Calculated properties

[DFT (LDA)] PbB₂ZrO₆ (R3̄, #148), at 4 GPa: volume = 11.6 Å³ per atom
[SevenNet-0 (machine-learned potential)] Ni2AgCu2Al5 (C2/m), +1.2% biaxial strain in the (010) plane: volume = 14.6 Å³ per atom
[DFT-PBEsol] CaEu₂Al₆Ge₆ (P3̄1m, #162): volume = 21.3 Å³ per atom
[hybrid DFT (HSE06)] RbBaCl₃ (R3̄, #148): volume = 40.2 Å³ per atom
[DFT (r2SCAN)] Mn₂Fe₃Zn₃ (Pmmm, #47): volume = 12.9 Å³ per atom
[DFT (r2SCAN)] La₂Ti₂O₇ (C2/m, #12): volume = 16.5 Å³ per atom; vs lab value: La2Ti2O7 (P21): volume 12.65 Å³/atom (diffraction)
[DFT (r2SCAN)] Cu₅Ge (C2/m, #12): volume = 12.1 Å³ per atom
[PET-OMat-S (machine-learned potential)] HfCu4Zn (F-43m): volume = 13.7 Å³ per atom